DFT results

Calculations on manganese germanium diphosphide [No. 122] (structure relaxed at the r²SCAN level) with HISS yield a calculated band-gap energy of 2.2 eV.

Calculations on calcium tungstate [No. 88] with DFT-LDA yield a highest Γ-point phonon frequency including LO-TO splitting of 917 cm⁻¹.

With B3LYP, we obtain for ZrTe3O8 [Ia-3] a formation energy per atom of -1.7 eV/atom.

Calculations on chalcopyrite ZnGeAs2 [I-42d] with r2SCANh yield a compression modulus of 72 GPa.

With r2SCAN meta-GGA, we obtain for fcc nickel a P-wave velocity of 6.27 km/s, a transverse sound velocity of 3.42 km/s and a θD of 513 K. As measured, Ni (Fm-3m) has a longitudinal speed of sound of 6040 m/s (298 K), a transverse speed of sound of 3080 m/s, or 3.08 km/s (fcc) and a Debye temperature of 450 K (low-temperature value).

With PET-MAD (a learned potential that was trained on r2SCAN), at its own relaxed structure and not DFT's, we obtain for FeB-type YPt a cell volume per atom of 22 Å3/atom.

With r2SCAN+rVV10, we obtain for Cs2ZnSn3Se8 [No. 19] a cell parameter a of 7.833 angstrom, a lattice parameter b of 12.569 angstrom and a c-axis lattice parameter of 18.417 angstrom. In experiments on Cs2ZnSn3Se8 (P212121), a = 7.815, b = 12.653, c = 18.375 Å (293 K, diffraction, on the paper's own axes).

Calculations on alpha-germanium selenide with PET-OMATPES (a learned potential that was trained on r2SCAN), at its own relaxed structure and not DFT's yield a formation energy per atom of -0.2 eV/atom. When it is measured, the formation enthalpy is -0.261 eV/atom (298.15 K, fluorine combustion calorimetry).

Calculations on rock salt thorium monocarbide with OFR2 yield a formation energy per atom of -0.4 eV/atom. Experiment gives it a formation enthalpy of -29.6 kcal/mol (298.15 K, combustion calorimetry).

Calculations on Zn2MoO4(SeO3) [P21] with PBE0 yield a calculated band-gap energy of 6.1 eV.

Calculations on rock salt ytterbium monosulfide with r2SCAN0 yield a formation energy per atom of -2.5 eV/atom. When YbS (Fm-3m) is measured, the formation enthalpy is -97.9 kcal/mol (298 K).

With PET-OMAD, harmonic, on a structure that the potential relaxed and DFT didn't, we obtain for rock salt titanium nitride [No. 225] (remark: without LO-TO splitting) a maximum zone-center phonon frequency (no LO-TO splitting) of 534 cm⁻¹.